Q: What does PBE+D3(BJ) give for AuBiCl4 (space group Cmmm) (at 1.5 GPa)?
A: The volume is 27.3 Å³ per atom.

Task: estimate the DFT (PBEsol) result for Sn2CO (space group R-3m).
Answer: volume 14.5 Å³ per atom

Q: What does DFT-LDA give for Li6CdZn (space group No. 166) (-3.6% biaxial strain in the (0001) plane)?
A: The volume is 15.1 Å³ per atom.

Task: estimate the rigid-ion Morse (force field) result for MgZnO2 (space group P-3m1).
Answer: volume 9.3 Å³ per atom

Q: What does PET-OMAD-S (machine-learned potential) give for Zr2CuSe4 (space group Fd-3m) (-0.5% biaxial strain in the (110) plane)?
A: The volume is 22.3 Å³ per atom.

Q: What does SevenNet-0 (machine-learned potential) give for Rh2O3(II)-type In2O3?
A: The volume is 12.9 Å³ per atom.
As measured, In2O3 (R-3c) has a volume of 12.61 Å³/atom (diffraction).

Task: estimate the DFT (PBEsol) result for NiFe (space group No. 12) (-1.5% biaxial strain in the (001) plane).
Answer: volume 10.6 Å³ per atom
In experiments on unstrained NiFe (P4/mmm), the volume is 11.49 Å³/atom (diffraction).

Q: What does DFT-LDA give for Sr2CuWO6 (space group No. 87)?
A: The volume is 11.9 Å³ per atom.
When it is measured, the volume is 12.40 Å³/atom (diffraction).

Task: estimate the DFT (PBEsol) result for VMoN2 (space group No. 194) (P-3m1 order with 25% unlike pairs).
Answer: volume 9.2 Å³ per atom

Task: estimate the PET-MAD-S 1.6 (machine-learned potential) result for Cd6S5Se (space group No. 156).
Answer: volume 25.9 Å³ per atom

Q: What does GFN1-xTB (tight binding) give for GeSi4C5 (space group No. 160) (at 0.5 GPa)?
A: The volume is 12.1 Å³ per atom.

Task: estimate the SevenNet-l3i5 (machine-learned potential) result for Zr3SiO8 (space group No. 47).
Answer: volume 10.5 Å³ per atom